First-principles data

PBE run on HfZrSe2Te2, sheet, +1.5% uniaxial strain along a shortest lattice vector (remark: doubtful) finished: density of electronic states g(E) within roughly 0.2 eV on either side of the Fermi level = 0.121 states/eV per atom
WC run on intermetallic TlInBi2 (space group P4/mmm) (remark: doubtful: the k-mesh, or the interpolation on it, may be too coarse) finished: density of electronic states g(E) within roughly 0.2 eV on either side of the Fermi level = 0.498 states/eV per atom, ⟨v_F⟩ = 6.552 10⁵ m/s
PBEsol run on cobalt vanadium nitride CoVN2 (space group R-3m) finished: density of electronic states g(E) within roughly 0.2 eV on either side of the Fermi level = 0.638 states/eV per atom, ⟨v_F⟩ = 2.594 10⁵ m/s, degree of spin polarisation around E_F = 24.57 %, largest atomic spin magnetic moment = 0.801 μ_B
r2SCAN run on Pd2Pt2GeSi3 (space group Pm), at 5 GPa finished: density of electronic states g(E) within roughly 0.2 eV on either side of the Fermi level = 0.230 states/eV per atom
r2SCAN run on NiN (space group F-43m) finished: density of electronic states g(E) within roughly 0.2 eV on either side of the Fermi level = 0.852 states/eV per atom, ⟨v_F⟩ = 5.147 10⁵ m/s
PBE+D3 run on Au3CuSn4 (space group P2/m), -0.8% biaxial strain in the (010) plane finished: density of electronic states g(E) within roughly 0.2 eV on either side of the Fermi level = 0.336 states/eV per atom
PBE run on cobalt monoboride (space group Pnma) (remark: doubtful) finished: density of electronic states g(E) within roughly 0.2 eV on either side of the Fermi level = 0.172 states/eV per atom
PW91 run on Ni2Sc2N3Br3 (space group P-6m2) finished: density of electronic states g(E) within roughly 0.2 eV on either side of the Fermi level = 0.381 states/eV per atom
PBE run on zirconium tin selenide ZrSnSe4, sheet finished: density of electronic states g(E) within roughly 0.2 eV on either side of the Fermi level = 0.207 states/eV per atom
vdW-DF-cx run on MoRhIr2 (space group P3m1) finished: density of electronic states g(E) within roughly 0.2 eV on either side of the Fermi level = 0.904 states/eV per atom, ⟨v_F⟩ = 4.503 10⁵ m/s
r2SCAN+rVV10 run on VWSe2Te2, sheet, ε_xx = +6%, other strain components zero, x ∥ shortest lattice vector finished: density of electronic states g(E) within roughly 0.2 eV on either side of the Fermi level = 0.507 states/eV per atom
PBE run on intermetallic Ni5Pd3 (space group I4/mmm), biaxially strained by +0.5% in the (001) plane finished: density of electronic states g(E) within roughly 0.2 eV on either side of the Fermi level = 1.666 states/eV per atom, degree of spin polarisation around E_F = -80.66 %, largest atomic spin magnetic moment = 0.854 μ_B, strain energy per atom = 0.340 meV per atom, mean in-plane stress (negative in compression) = 1.083 GPa
PBE run on Ni2GeSi (space group Pmn21), biaxially strained by -1% in the (010) plane finished: density of electronic states g(E) within roughly 0.2 eV on either side of the Fermi level = 0.260 states/eV per atom
revPBE run on γ′-Ni3Al (space group Pm-3m) finished: density of electronic states g(E) within roughly 0.2 eV on either side of the Fermi level = 1.029 states/eV per atom, ⟨v_F⟩ = 2.163 10⁵ m/s, degree of spin polarisation around E_F = -28.56 %, largest atomic spin magnetic moment = 0.163 μ_B; vs measured: ordered moment 0.075 μB (cubic Cu3Au type (L1_2), for Ni, magnetisation)
r2SCAN run on TaWGeSi3 (space group Amm2) finished: density of electronic states g(E) within roughly 0.2 eV on either side of the Fermi level = 0.228 states/eV per atom
PBE+D3(BJ) run on NbPI (space group P-6m2) finished: density of electronic states g(E) within roughly 0.2 eV on either side of the Fermi level = 0.955 states/eV per atom
PW91 run on AuBe5-type ZrNi5 (space group F-43m) finished: density of electronic states g(E) within roughly 0.2 eV on either side of the Fermi level = 1.157 states/eV per atom, degree of spin polarisation around E_F = -21.94 %, largest atomic spin magnetic moment = 0.266 μ_B
PBEsol run on NbTaCN (space group P4/mmm), biaxially strained by +2.4% in the (001) plane finished: density of electronic states g(E) within roughly 0.2 eV on either side of the Fermi level = 0.409 states/eV per atom, ⟨v_F⟩ = 8.650 10⁵ m/s, strain energy per atom = 29.79 meV per atom, mean in-plane stress (negative in compression) = 17.59 GPa
LDA run on Cu (space group Fm-3m) finished: density of electronic states g(E) within roughly 0.2 eV on either side of the Fermi level = 0.279 states/eV per atom, ⟨v_F⟩ = 11.49 10⁵ m/s, G_Hill = 70.96 GPa, Young's modulus (Voigt–Reuss–Hill average) = 190.6 GPa, elastic constant C11 = 247.9 GPa, elastic constant C12 = 179.3 GPa; vs measured: shear modulus 48 GPa (fcc), Young's modulus 117 GPa (hard temper), C11 168.4 GPa (cubic, single crystal, 298 K), C12 121.4 GPa (A1, single crystal, 298 K, adiabatic)
PBE run on intermetallic Nb2Ta3Ru3 (space group R-3m), at 12 GPa finished: density of electronic states g(E) within roughly 0.2 eV on either side of the Fermi level = 0.979 states/eV per atom
PBE run on iridium platinum silicide IrPt3Si4 (space group Pm), biaxially strained by +1.2% in the (010) plane finished: density of electronic states g(E) within roughly 0.2 eV on either side of the Fermi level = 0.249 states/eV per atom, strain energy per atom = 3.623 meV per atom, mean in-plane stress (negative in compression) = 3.046 GPa
PBE run on hafnium cobalt palladium silicide Hf2CoPd3Si4 (space group C222) finished: density of electronic states g(E) within roughly 0.2 eV on either side of the Fermi level = 0.480 states/eV per atom, degree of spin polarisation around E_F = 7.43 %, largest atomic spin magnetic moment = 0.691 μ_B
r2SCAN+SOC run on Sn3CGe2 (space group P3m1) (remark: doubtful) finished: density of electronic states g(E) within roughly 0.2 eV on either side of the Fermi level = 0.094 states/eV per atom
PBE run on ZrNb3C4 (space group R-3m) finished: density of electronic states g(E) within roughly 0.2 eV on either side of the Fermi level = 0.336 states/eV per atom